DFT results

We ran DFT-r2SCAN on Sr2HgB2O6 (space group R-3m) and found that its density is 5.662 g/cm³, its mean distance to the nearest neighbour is 1.709 Å, its lattice constant a is 5.266 Å, its lattice constant c is 18.07 Å and its mean distance from the Sr site to its 12 nearest neighbours is 2.792 Å. We ran DFT-PBE on SnAl2HfO6 (space group P4/mmm, tetragonal) and found that its volume is 10.3 Å³/atom. When rhombohedral GeTe ((0001) in-plane biaxial strain of -0.75%) is calculated with revPBE, the calculated band gap is 0.64 eV. When unstrained GeTe (R3m) is measured, the optical gap is 0.8 eV (crystalline, approximate absorption edge, probably Burstein-shifted above the true gap). We ran DFT (LDA) on Sr2BiTaO6 (space group P4/mmm, tetragonal) and found that its volume is 14.7 Å³/atom. When Al2SeS (space group P-6m2) is calculated with r2SCAN+rVV10, the volume is 23.4 Å³/atom. We ran non-SCC DFTB (tight binding) on alpha-quartz SiO2 (space group P3_221, trigonal) (-3% [1-100] uniaxial strain) and found that its volume is 12.0 Å³/atom. As measured, unstrained SiO2 (P3221) has a volume of 12.58 Å³/atom (298 K, diffraction). When GeCSi6 (space group R3) (-3% biaxial strain in the (0001) plane, other dimensions held) is calculated with DFT-r2SCAN (remark: doubtful), the energy relative to the unstrained cell is 23.66 meV/atom. When In2NAs (space group P3m1, trigonal) is calculated with PW91, the formation energy is 0.06 eV/atom. We ran DFT-PBEsol on hexagonal YAlO3 (space group P6_3/mmc, hexagonal) (-0.8% [1-100] uniaxial strain) and found that its electron effective mass is 0.40 m_e. When zinc-blende GaN (space group F-43m) (+1% biaxial strain in the (001) plane) is calculated with DFT-PBEsol, the volume is 11.5 Å³/atom. In experiments on unstrained GaN (P63mc), the volume is 11.52 Å³/atom (diffraction). When Mg5S2Se2Te (space group R3m) is calculated with PET-OMat-S+D3(BJ) (machine-learned potential), the volume is 25.6 Å³/atom. When Ti2CdPb (space group Pmmm) is calculated with r2SCAN+rVV10, the volume is 19.2 Å³/atom. We ran PET-OMat-S (machine-learned potential) on HgZnS2 (space group P3m1) and found that its formation energy is -0.43 eV/atom. We ran DFT-PBE on a two-dimensional crystal of GaS (uniaxially strained in-plane by +1%, normal to a shortest lattice vector) and found that its energy relative to the unstrained cell is 0.604 meV/atom and its uniaxial stress, positive in tension is 0.772 N/m. When ordered Ta0.5Nb0.5N (space group P3m1, trigonal) is calculated with SevenNet-0 (machine-learned potential), the bulk modulus is 209 GPa. When Cs2TlBiBr6 (space group Fm-3m, cubic) ((001) in-plane biaxial strain of -1.5%) is calculated with HSE06@PBE, the calculated smallest direct gap is 2.037 eV. We ran DFT-PBE on W2MoGeSi5 (space group Cm, monoclinic) and found that its lattice constant a is 12.15 Å, its lattice constant b is 4.591 Å, its lattice constant c is 4.586 Å, its density is 8.944 g/cm³, its mean distance to the nearest neighbour is 2.613 Å and its β of the conventional cell is 100.8 °. We ran PET-OMAD-S (machine-learned potential) on NaYBi6 (space group P4/mmm, tetragonal) and found that its elastic constant C44 is 21.18 GPa. When NdMn2Si2 (space group I4/mmm) is calculated with LAK (remark: doubtful: it includes the strain energy of another functional's geometry), the formation energy is -0.31 eV/atom. When PtPdTe2S2 (space group Pm, monoclinic) ((001) in-plane biaxial strain of -1.6%) is calculated with rev-vdW-DF2, the density of states within about 0.2 eV of the Fermi level is 0.358 states/eV per atom, the energy relative to the unstrained cell is 3.888 meV/atom and the mean in-plane stress, positive in tension is -1.909 GPa. We ran HSE06@PBE on ordered Cd0.25Zn0.75Se (space group P3m1, trigonal) and found that its calculated smallest direct gap is 1.623 eV. Measurements on Cd0.25Zn0.75Se (alloy, F-43m) find a band gap of 2.46 eV (film, 15 K, photoluminescence). We ran SevenNet-0 (machine-learned potential) on Bi2RuAlO6 (space group P4/mmm, tetragonal) and found that its bulk modulus is 193 GPa. When MoCr2BiO8 (space group C2/m) is calculated with PBE+U, the magnetic moment is 0.42 μB/atom. When GeSi2N4 (space group P2_1/m, monoclinic) (+1.6% [001] uniaxial strain) is calculated with GFN1-xTB (tight binding), the hole mass (harmonic mean over directions) is 2.192 m_e, the energy relative to the unstrained cell is 1.984 meV/atom and the uniaxial stress, positive in tension is 3.387 GPa.